{"compound": "Al2 In1 N4 Y1", "space_group": "Pmmm", "system": "at p = 7.5 GPa", "method": "PET-OMat-S (machine-learned potential)", "volume [Å³ per atom]": 11.2}
{"compound": "zincblende indium(III) phosphide", "method": "GGA-PBE", "remark": "without LO-TO splitting", "highest zone-center phonon [cm⁻¹]": 290, "expt.": "highest zone-centre phonon = 306.9 cm⁻¹ (zinc blende (B3), confocal micro-Raman)"}
{"compound": "ScLuIn2O6", "space_group": "P-3m1", "method": "GGA-PBE", "volume [Å³ per atom]": 13.7}
{"compound": "RhNiAl2", "space_group": "P4/mmm", "system": "-3.6% biaxial strain in the (001) plane, other dimensions held", "method": "GGA-PBE", "density of states within about 0.2 eV of the Fermi level [states/eV per atom]": 0.359, "mean Fermi velocity [10⁵ m/s]": 5.383}
{"compound": "O8 Ti3 V1", "space_group": "Immm", "system": "uniaxially strained by +1% along [010]", "method": "CHGNet 0.3.0 (machine-learned potential)", "energy relative to the unstrained cell [meV/atom]": 0.912, "uniaxial stress, positive in tension [GPa]": 2.703}
{"compound": "Ge7Si3", "space_group": "R3m", "method": "Tersoff (force field)", "lowest optical phonon at the zone centre (negative if imaginary) [cm⁻¹]": 61.92}
{"compound": "C4 Li1 Pb2", "space_group": "Amm2", "method": "GGA-PBE", "density of states within about 0.2 eV of the Fermi level [states/eV per atom]": 0.329}
{"compound": "ordered WS1.5Se0.5", "system": "two-dimensional crystal, in-plane uniaxial ε = -1%, ⊥ shortest lattice translation", "method": "GGA-PBEsol", "remark": "doubtful", "electron affinity [eV]": 3.50}
{"compound": "Mo1 Pt4 Ru1 Si6", "space_group": "Pm", "method": "GGA-PBEsol", "shortest distance from Pt to its first shell of neighbours [Å]": 2.360, "longest distance from Pt to its first shell of neighbours [Å]": 2.921}
{"compound": "Au1 Cu5 I6", "space_group": "P3m1", "system": "biaxially strained by -2% in the (11-20) plane", "method": "GFN1-xTB (tight binding)", "energy relative to the unstrained cell [meV/atom]": 5.574, "mean in-plane stress, positive in tension [GPa]": -1.443}
{"compound": "BaCaRu2O6", "space_group": "Imm2", "system": "on the lattice of BaSrRu2O6", "method": "DFT-LDA", "density of states within about 0.2 eV of the Fermi level [states/eV per atom]": 0.709, "spin polarisation near the Fermi level [%]": -5.92, "largest spin moment on one atom [μB]": 1.011}
{"compound": "Bi1 F5 Li2", "space_group": "I4/m", "method": "DFT-LDA", "remark": "doubtful: the cell may not be fully relaxed; without LO-TO splitting", "highest zone-center phonon [cm⁻¹]": 743}
{"compound": "pyrophanite (MnTiO3)", "space_group": "R-3", "method": "PBE+U", "largest spin moment on one atom [μB]": 4.612, "expt.": "ordered moment = 4.529 μB (for Mn, 5 K, neutron powder diffraction)"}
{"compound": "Fe1 Na1 O6 Y2", "space_group": "R-3", "system": "uniaxially strained by +3% along [0001]", "method": "mBJ", "remark": "doubtful", "hole mass (harmonic mean over directions) [m_e]": 1.291}
{"compound": "ordered Ge0.5Si0.5O2", "space_group": "Pmn2_1", "method": "GGA-PBEsol", "theoretical band gap [eV]": 2.91}
{"compound": "Bi2 Ge1 Te4", "system": "two-dimensional crystal", "method": "GGA-PBEsol", "remark": "doubtful", "ionization energy [eV]": 4.68}
{"compound": "Cd4 Mg3 Te8 Zn1", "space_group": "I-4m2", "system": "at p = 1.5 GPa", "method": "GGA-PBEsol", "electron effective mass [electron masses]": 0.11}
{"compound": "manganese(II) telluride", "space_group": "P6_3/mmc", "method": "GGA-PBEsol", "remark": "not the ground state", "volume [Å³ per atom]": 21.1, "expt.": "MnTe (Fm-3m): volume = 26.73 Å³/atom (diffraction)"}
{"compound": "L21 Co2MnSi", "method": "DFT-LDA", "remark": "doubtful", "density of states within about 0.2 eV of the Fermi level [states/eV per atom]": 0.421, "spin polarisation near the Fermi level [%]": 41.01}
{"compound": "La8 O8 S1 Te3", "space_group": "P4/mmm", "method": "GGA-PBEsol", "volume [Å³ per atom]": 21.0}
{"compound": "IrCo5", "space_group": "Amm2", "method": "SevenNet-l3i5 (machine-learned potential)", "shear modulus (Hill average) [GPa]": 83.92, "Young's modulus (Hill average) [GPa]": 220.4, "Poisson's ratio (Hill average)": 0.314, "longitudinal speed of sound in a polycrystal [km/s]": 5.164, "transverse speed of sound in a polycrystal [km/s]": 2.692, "elastic Debye temperature [K]": 395.7}
{"compound": "Re1 Se4 Ta1", "space_group": "P-6m2", "system": "at p = 0.5 GPa", "method": "optB88-vdW", "density of states within about 0.2 eV of the Fermi level [states/eV per atom]": 0.767}
{"compound": "Cu1 In1 O1", "space_group": "Cmme", "method": "r2SCAN meta-GGA", "remark": "doubtful", "density of states within about 0.2 eV of the Fermi level [states/eV per atom]": 0.080}
{"compound": "Cs2ReCl6", "space_group": "Fm-3m", "method": "GGA-PBEsol", "electron effective mass [electron masses]": 1.70}